C15 YNi2, lattice taken from CmNi2 / PBEsol / mean NN distance: 2.634 angstrom / Y-site bond length averaged over the 16 nearest neighbours: 2.953 angstrom
Fe3 Ga1 In2 Nb3 Ni3 [No. 44] / HSE06 (remark: doubtful: the cell isn't fully relaxed) / volume: 14.5 Å³ per atom
F6 Fe1 Mg1 [No. 148] / SOGGA11 (remark: doubtful) / volume: 14.1 Å³ per atom
Na2TlPSe4 [I-42m] / r2SCAN-L / formation energy: -0.69 eV/atom
KAlSiO4 [I-4], +3.6% biaxial strain in the (110) plane / PBEsol / volume: 16.1 Å³ per atom; vs measured: unstrained KAlSiO4 (P63): volume 14.32 Å³/atom (diffraction)
Bi2 Cu2 O2 S1 Se1 [No. 99] / PBEsol+D3(BJ) (remark: without LO-TO splitting) / highest optical phonon frequency at Γ: 456 1/cm
CuZn2Al [Pmmn] / r2SCAN / volume: 13.7 Å³ per atom
Mo1 Nb2 Ta1 [No. 12], lattice parameters set to Nb2WMo values / r2SCAN / dimensionless electron–phonon coupling λ_el-ph: 0.925 / electron MFP at 300 K: 4.633 nm